compound & space group & system & functional & remark & result & experiment \\
\hline
ordered InSe0.5S0.5 & P-3m1, no. 164 & -1.5% biaxial strain parallel to (0001) & PBE+D3(BJ) & - & lattice parameter along the a axis 3.897 angstrom; lattice constant c 16.62 angstrom; calculated density 5.176 g/cm^3; mean NN distance 2.584 angstrom; minimum first-shell distance around Se 2.631 angstrom; largest Se–ligand distance in the first coordination shell 2.631 angstrom & - \\
Sc2TaBiO8 & I-4, no. 82 & - & PET-MAD-S 1.6 (machine-learned potential) & - & lowest zone-centre optic mode frequency (negative when imaginary) -50.54 cm⁻¹ & - \\
WTaNbMo3 & Cmm2, no. 35 & - & PET-OMat-S (machine-learned potential) & without LO-TO splitting & highest-frequency Γ mode without LO–TO splitting 236 cm⁻¹ & - \\
ordered In0.5Ga0.5N & P3m1, no. 156 & - & PW91 & - & direction-averaged hole mass m_h (harmonic mean) 0.168 m_0 & - \\
GeSc2Se2Te2 & P1, no. 1 & - & PBEsol & - & formation energy -1.0 eV/atom & - \\
KLaRu2O6 & P4/mmm, no. 123 & shear strain of +3.6% between the [110] and [001] directions & PBEsol & doubtful & maximum local spin moment 0.187 μ_B & - \\
GaAl5P6 & Cm & - & PBEsol & - & minimum first-shell distance around Al 2.366 angstrom; largest Al–ligand distance in the first coordination shell 2.370 angstrom & - \\
LuNbO4 & P-4m2 & - & PBE+rVV10L & - & direction-averaged hole mass m_h (harmonic mean) 1.485 m_0 & - \\
Pb2Ge2Se2TeS & P4/mmm, no. 123 & - & PBEsol & - & formation energy -0.2 eV/atom & - \\
HfSTe & R3m, no. 160 & - & r2SCAN & - & volume per atom 28 Å^3/atom & - \\
alpha-germanium telluride & - & at 4.5 GPa & SevenNet-l3i5 (machine-learned potential) & - & volume per atom 25 Å^3/atom & GeTe (Fm-3m) at ambient pressure: volume = 27.27 Å³/atom (diffraction) \\
InGaO3 & R32, no. 155 & -1.5% biaxial strain parallel to (10-10) & PBE & - & strain energy E_s 4.642 meV atom⁻¹; average of the two in-plane principal stresses (tension taken as positive) -4.061 GPa & - \\
NiHI & P63/mmc, no. 194 & uniaxial [0001] strain of +1.5% & LDA & doubtful & density of electronic states g(E) within roughly 0.2 eV on either side of the Fermi level 0.517 states/eV per atom & - \\
bcc Fe & Im-3m & -3% biaxial strain in the (001) plane & EAM (force field) & - & strain energy E_s 13.27 meV atom⁻¹; average of the two in-plane principal stresses (tension taken as positive) -5.809 GPa & - \\
ordered Rb0.5Li0.5F & C2/c, no. 15 & uniaxial [100] strain of +1.6% & PBE+D3(BJ) & doubtful & direction-averaged hole mass m_h (harmonic mean) 6.512 m_0 & - \\
GeWO5 & I4mm, no. 107 & - & PBEsol & - & volume per atom 16 Å^3/atom & - \\